Compound & Symmetry & Case & measured & Theory & Remark & Result \\
\hline
BAlN$_2$ & P-4m2 & - & - & PBEsol & - & stiffness matrix element C33 514.3 GPa; stiffness matrix element C44 215.5 GPa; Poisson's ratio (Voigt–Reuss–Hill average) 0.225; theoretical Vickers hardness (H$_v$, empirical model) 27.15 GPa; polycrystalline longitudinal elastic wave velocity v$_l$ 12.23 km s⁻¹; polycrystalline transverse sound velocity 7.282 km s⁻¹ \\
MgGeO$_2$ & R-3m & - & - & LDA+U & - & directional harmonic mean hole mass ⟨1/m$_h$*⟩⁻¹ 0.515 m_0 \\
ScInN$_2$ & P4/mmm & shear strain of +5.4% between the [001] and [110] directions & - & MS2 & - & strain energy per atom 14.65 meV/atom; shear stress τ 7.354 GPa \\
NaTl-type LiGa & - & (001) in-plane biaxial strain of -2% & - & PBEsol & - & calculated density 4.457 g/cm³ \\
Al3BN2P2 & P-4m2 & - & - & MACE-MPA-0+D3(BJ) (machine-learned potential) & - & enthalpy of formation -0.8 eV atom⁻¹ \\
antifluorite beryllium carbide & - & (001) in-plane biaxial strain of -1.5% & - & LDA & - & computed minimum vertical band gap 3.995 eV \\
SrGe$_4$ & I4/mmm & - & - & MACE-MPA-0 (machine-learned potential) & without LO-TO splitting & highest Γ-point phonon frequency 168 cm^-1 \\
NaCl-type magnesium selenide & - & - & - & PBE & without LO-TO splitting & highest Γ-point phonon frequency 174 cm^-1 \\
NaTlO$_2$ & R-3m & (0001) in-plane biaxial strain of -2% & - & PBEsol+D3(BJ) & - & volume 13 Å³/atom \\
HfZr2CN2 & P3m1 & - & - & PBEsol & without LO-TO splitting & highest Γ-point phonon frequency 608 cm^-1 \\
InAlP$_2$ & P-4m2 & uniaxially strained by -1.2% along [100] & Al0.5In0.5P (alloy, F-43m): smallest direct gap = 2.69 eV (film, 5 K) & PBE & - & computed VBM–CBM gap 1.5 eV \\
MoVC & P3m1 & - & - & PBEsol & - & enthalpy of formation -0.4 eV atom⁻¹ \\
wurtzite ZnO & P63mc & - & electron mass = 0.3 m_e & PBE & - & electron band mass 0.15 m_0 \\
InGaN$_2$ & R-3m & - & - & PBEsol & - & volume 11 Å³/atom \\
CuAl$_3$ & I4/mmm & - & - & LDA & - & near-Fermi-level density of states (DOS, window half-width ≈ 0.2 eV) 0.338 states/eV per atom; Fermi-surface average of v$_F$ 12.42 10⁵ m/s \\
Ir$_2$Sb & Fm-3m & - & - & PBE & - & θ$_D$ from elastic constants 258.0 K \\